First-principles data

CoPd (space group P4/mmm, No. 123), AFM, alternating (110) planes | PBE | density 10.35 g/cm³ | mean distance to the nearest neighbour 2.641 Å
YScInN3 (space group P3m1, No. 156) | PET-OMAD-S (machine-learned potential) | energy of formation -1.24 eV per atom
Ga6P5As (space group P-4m2, No. 115), +0.5% uniaxial deformation along [100] | PBEsol | volume 20.5 Å³ per atom
AuNiPdSn (space group P3m1, No. 156) | PBEsol | mean Fermi velocity 3.838 10⁵ m/s
Si5Ge7 (space group Cm), at 2 GPa | HSE06@PBE | calculated band gap 0.78 eV
YScO3 (space group R32, No. 155) | PBEsol | volume 12.9 Å³ per atom
ZnSiN2 (space group P3m1, No. 156), at a pressure of 4.5 GPa | PET-OMAD-S (machine-learned potential) (remark: without LO-TO splitting) | top optical phonon 1020 cm⁻¹
YGe2SbTe5 (space group P3m1), +2.4% uniaxial strain along [0001] | rev-vdW-DF2 | energy relative to the unstrained cell 2.644 meV/atom | uniaxial stress, positive in tension 1.159 GPa
BaZnPF (space group P4/nmm) | PET-MAD-S 1.6+D3(BJ) (machine-learned potential) | volume 19.9 Å³ per atom [experiment: volume 20.42 Å³/atom (293 K, diffraction)]
ScCr2C2 (space group Fddd, No. 70) | PBE | largest spin moment on one atom 0.000 μB
YTi2TaO8 (space group I-4m2, No. 119) | MACE-MPA-0 (machine-learned potential) | shear modulus (Hill average) 36.52 GPa | Young's modulus (Hill average) 102.9 GPa | elastic constant C11 311.6 GPa | elastic constant C12 96.90 GPa | elastic constant C13 126.4 GPa | elastic constant C33 378.6 GPa
CeB3C3 (space group R3m), +3% biaxial strain in the (0001) plane | CHGNet 0.3.0 (machine-learned potential) (remark: doubtful: it relaxed to a cell whose proportions differ from the given one's by over 8%) | energy relative to the unstrained cell 2.883 meV/atom | mean in-plane stress, positive in tension 1.461 GPa
In3P2Sb (space group P3m1, No. 156) | PBEsol | bulk modulus 55 GPa
PbZnSSe (space group P3m1, No. 156), +3% uniaxial deformation along [0001] | LDA (remark: without LO-TO splitting) | top optical phonon 307 cm⁻¹
CsSrBr3 (space group Pnma, No. 62) | PBE | lattice constant a 8.552 Å | lattice constant b 11.92 Å | lattice constant c 8.320 Å | density 3.606 g/cm³ | mean distance to the nearest neighbour 3.184 Å
NaMgLaMoO6 (space group F-43m, No. 216) | LDA (remark: doubtful: it includes the strain energy of another functional's geometry) | energy of formation -2.81 eV per atom
InGaPAs (space group P3m1) | LDA | energy of formation -0.27 eV per atom
KMoS2 (space group P-1), +2% uniaxial strain along [100], other dimensions held | PBEsol | mean electron mass 0.58 electron masses
Al2PAs (space group Pmn21) | GFN1-xTB (tight binding) (remark: without LO-TO splitting) | top optical phonon 406 cm⁻¹
Bi2S3 (space group R-3m, No. 166) | GW (G0W0 from PBEsol) | calculated smallest direct gap 0.878 eV [experiment: Bi2S3 (Pnma): smallest direct gap 1.7 eV (electrodeposited film)]
ZnSnI4, isolated sheet | HSE06 | calculated smallest direct gap 2.539 eV
Ta4AlTe8 (space group F-43m, No. 216) | PBE | energy of formation -0.35 eV per atom
CsRbSnF6 (space group P-3m1, No. 164), ordering with P-3m1 symmetry, 100% of pairs unlike | PBE | mean electron mass 0.67 electron masses
WMo3S8 (space group Pmm2) | optB88-vdW (remark: doubtful) | mean electron mass 0.73 electron masses
fluorite-type ScH2 | PBEsol | lowest optical phonon at the zone centre (negative if imaginary) 1022 cm⁻¹
GeSi7 (space group R3m, No. 160), (0001) biaxial strain, ε = +1.6% | PET-OMat-S (machine-learned potential) | volume 21.3 Å³ per atom
PbCdTe2 (space group C2/m, No. 12) | PBEsol | energy of formation -0.31 eV per atom
VO (space group R-3m), -0.5% uniaxial strain along [0001] | PBE+U | largest spin moment on one atom 2.494 μB | energy relative to the unstrained cell 0.126 meV/atom | uniaxial stress, positive in tension -0.761 GPa
MnSiN2 (space group Pna2_1, No. 33), under +3% shear between [100] and [001] | PBE | net moment 0.00 μB per atom
Ta3NbC4 (space group Cmmm, No. 65) | PBE | density of states within about 0.2 eV of the Fermi level 0.323 states/eV per atom
Zr10Sn7 (space group P-31m, No. 162) | PBEsol | lattice constant a 8.576 Å | lattice constant c 5.864 Å | density 7.750 g/cm³ | mean distance to the nearest neighbour 2.879 Å
ZrN (space group F-43m, No. 216) | LDA | density of states within about 0.2 eV of the Fermi level 0.349 states/eV per atom | mean Fermi velocity 6.645 10⁵ m/s